First-principles data

| compound | space group | system | expt. | functional | remark | result |
|---|---|---|---|---|---|---|
| BaO | P63/mmc | at 300 K | - | r2SCAN+rVV10 | - | cubic forces at classical thermal displacements percent of harmonic 20; four phonon percent of heat carrying phonons scattering 9; tunnelling percent of conductivity 2 |
| C15 Ir2Sr | - | - | - | r2SCAN | - | mean phonon frequency (Sr) 144 cm-1; mean phonon frequency (Ir) 97 cm-1 |
| rhombohedral Mg3O6W | R-3, No. 148 | - | - | r2SCAN | - | nearest neighbours (W–O) 1.91 Å; nearest neighbours (Mg–O) 2.01 Å |
| trigonal CdHgSe2 | P3m1, No. 156 | - | - | r2SCAN+rVV10 | - | volume 28.7 Å³ per atom |
| pyrite-type N2Pt | - | - | highest zone-centre phonon 891 cm⁻¹ (Raman) | r2SCAN | without LO-TO splitting | highest zone-center phonon frequency 900 cm⁻¹ |
| CsCl-type ZnZr | - | - | - | r2SCAN | - | plasma energy 1.9 eV; root mean square Fermi speed 0.42 ×10⁶ m/s; coupling weighted logarithmic mean phonon energy 12 meV; coupling weighted root mean square phonon energy 15 meV; lambda times mean square phonon energy 19 meV²; phonon energy below which half of lambda lies 13 meV |
| PbSbO2Cl | Cmcm | electrons | - | r2SCAN + spin-orbit coupling | - | highest power factor over relaxation time (300 K) 2.5 ×10¹⁰ W/(m K² s); highest power factor over relaxation time (600 K) 6.9 ×10¹⁰ W/(m K² s); highest power factor over relaxation time (900 K) 16 ×10¹⁰ W/(m K² s) |
| Sr8RhSi2O14 | C2 | at 300 K | - | r2SCAN | - | frequency below which heat is carried (50%) 51 cm-1; frequency below which heat is carried (90%) 462 cm-1 |
| CuCrP2S6 | P21/c | at 600 K | - | r2SCAN+rVV10 | - | frequency below which heat is carried (50%) 53 cm-1; frequency below which heat is carried (90%) 108 cm-1 |
| monoclinic Ba2BiNdO6 | C2/m, No. 12 | - | - | r2SCAN | - | strongest infrared line 525 cm-1; strongest infrared line's intensity 1218 km/mol; total infrared intensity 8495 km/mol; highest polar longitudinal frequency 634 cm-1 |
| tetragonal Ga2MnO4 | I-4, No. 82 | temperature: 300 K | - | r2SCAN+U | - | lattice thermal conductivity (a) 14 W/(m K); lattice thermal conductivity (b) 14 W/(m K); lattice thermal conductivity (c) 18 W/(m K) |
| Ag3Sn | I4/mmm | - | Ag3Sn (Pmmn): superconducting temperature 1.36 K | r2SCAN | - | electron phonon coupling lambda 0.44; three lowest branches share of lambda 41 %; superconducting temperature 0.29 K; superconducting temperature anisotropic 0.34 K; superconducting temperature by McMillan's formula 0.34 K; superconducting temperature by Allen and Dynes formula 0.34 K |